First-principles data

With DFT-PBEsol, we obtain for hcp Mg (space group P63/mmc) (+3% biaxial strain in the (0001) plane, other dimensions held) (remark: doubtful) a DOS near EF (about ±0.2 eV) of 0.403 states/eV per atom and a strain-induced change in total energy of 9.161 meV atom⁻¹.
Calculations on trigonal WSnS₂Se₂ (space group P3̄m1) with rVV10 yield a DOS near EF (about ±0.2 eV) of 0.308 states/eV per atom.
With DFT-HSE06, we obtain for tetragonal La₄PSe₃ (space group I4/mmm) a DOS near EF (about ±0.2 eV) of 0.387 states/eV per atom.
With rev-vdW-DF2, we obtain for cubic CO (space group F4̄3m) a DOS near EF (about ±0.2 eV) of 0.287 states/eV per atom, a Fermi velocity averaged over the Fermi surface of 4.194 10⁵ m/s and an energy per atom referenced to the P213 structure of 2510 meV atom⁻¹.
With vdW-DF, we obtain for tetragonal IrPd₂ (space group I4/mmm) a DOS near EF (about ±0.2 eV) of 1.808 states/eV per atom and a Fermi velocity averaged over the Fermi surface of 3.127 10⁵ m/s.
Calculations on cubic HfPdNiGa (space group F4̄3m) with PBEsol+SOC yield a DOS near EF (about ±0.2 eV) of 0.640 states/eV per atom.
Calculations on Zr3MoRu2Si3 (space group Amm2) (-1.5% uniaxial strain along [001]) with DFT-r2SCAN (remark: doubtful: the average over energy may be far from the value at the Fermi level itself, and can even change the other way) yield a DOS near EF (about ±0.2 eV) of 0.335 states/eV per atom.
With r2SCAN-L, we obtain for tetragonal InAu₂Sb (space group P4/mmm) a DOS near EF (about ±0.2 eV) of 0.406 states/eV per atom and a Fermi velocity averaged over the Fermi surface of 10.34 10⁵ m/s.
Calculations on K2NiF4-type La₂NiO₄ (strained +5.4% in shear between [100] and [001]) with BEEF-vdW (remark: not the ground state) yield a DOS near EF (about ±0.2 eV) of 0.290 states/eV per atom, a spin polarization near the Fermi level of -59.45 %, a maximum local spin moment of 1.016 μB and a strain-induced change in total energy of 7.347 meV atom⁻¹. When unstrained La2NiO4 (P42/ncm) is measured, the ordered moment is 1.7 μB (for Ni, roughly).
Calculations on trigonal Ti₂Ni₄ZnAl (space group P3̄m1) (uniaxial strain ∥ [11̄00]: -2.4%) with optB86b-vdW yield a DOS near EF (about ±0.2 eV) of 0.789 states/eV per atom.
Calculations on cubic MgZr₃N (space group Pm3̄m) with DFT-r2SCAN yield a DOS near EF (about ±0.2 eV) of 0.481 states/eV per atom, an arithmetic mean of the Voigt and Reuss shear moduli of 70.93 GPa, a VRH-averaged elastic modulus E of 180.8 GPa, an elastic constant C11 of 227.3 GPa, an elastic constant C12 of 86.44 GPa and an elastic constant C44 of 71.28 GPa.
Calculations on monoclinic TaHfW₄ (space group C2/m) with WC yield a DOS near EF (about ±0.2 eV) of 0.595 states/eV per atom.
With DFT (LDA), we obtain for orthorhombic La₂MnCuSi₄ (space group Amm2) a DOS near EF (about ±0.2 eV) of 0.713 states/eV per atom, a spin polarization near the Fermi level of -39.84 % and a maximum local spin moment of 1.694 μB.
Calculations on tetragonal BaPtN (space group P4₂/mmc) (strained +2.25% in shear between [100] and [001]) with DFT-r2SCAN yield a DOS near EF (about ±0.2 eV) of 0.283 states/eV per atom, a strain-induced change in total energy of 1.103 meV atom⁻¹ and a shear stress component of 0.746 GPa.
Calculations on tetragonal WIn₈ (space group I4/mmm) with HSEsol yield a DOS near EF (about ±0.2 eV) of 0.530 states/eV per atom.
Calculations on monoclinic Rh₃VAs₄ (space group Pm) with DFT-HSE06 yield a DOS near EF (about ±0.2 eV) of 0.249 states/eV per atom, a spin polarization near the Fermi level of -47.80 % and a maximum local spin moment of 1.693 μB.